DFT results

monoclinic Cl5 Pb2 Rb1 (P21/c) by DFT (r2SCAN) => volume per atom 28.7 Å³/atom
X2-Y2SiO5 (C2/c) by r²SCAN+D3 => volume per atom 13.2 Å³/atom [expt.: volume = 13.32 Å³/atom (diffraction)]
orthorhombic ErSi (erbium monosilicide) (Cmcm) by LAK => volume per atom 21.1 Å³/atom [expt.: volume = 20.49 Å³/atom (diffraction)]
NdPO4 (P21/c) by DFT (LDA) => volume per atom 11.8 Å³/atom [expt.: volume = 12.14 Å³/atom (diffraction)]
orthorhombic S3 Ta1 Tl1 (Pnma) by vdW-DF3-opt2 => volume per atom 22.9 Å³/atom [expt.: volume = 22.97 Å³/atom (diffraction)]
monoclinic In4 P6 S18 (P21/c) by r²SCAN+D4 => volume per atom 22.6 Å³/atom [expt.: volume = 22.39 Å³/atom (diffraction)]
antifluorite magnesium germanide (Fm-3m) by HSEsol => volume per atom 21.2 Å³/atom
orthorhombic F2 S3 Sn1 Sr2 (Pnma) by r²SCAN+rVV10 => volume per atom 20.6 Å³/atom [expt.: volume = 20.79 Å³/atom (diffraction)]
tetragonal Co1 Zr2 (I4/mcm) by r²SCAN+D3 => volume per atom 18.3 Å³/atom [expt.: volume = 18.62 Å³/atom (diffraction)]
monoclinic RbAuCl4 (rubidium tetrachloroaurate) (C2/c) by DFT (r2SCAN) => volume per atom 29.8 Å³/atom [expt.: volume = 29.33 Å³/atom (diffraction)]
B2 ScIr (Pm-3m) by revPBE => volume per atom 17.1 Å³/atom [expt.: volume = 16.48 Å³/atom (diffraction)]
orthorhombic Ga2 Ge1 S6 Sn1 (Fdd2) by r²SCAN+rVV10 => volume per atom 23.6 Å³/atom [expt.: volume = 23.79 Å³/atom (298 K, diffraction)]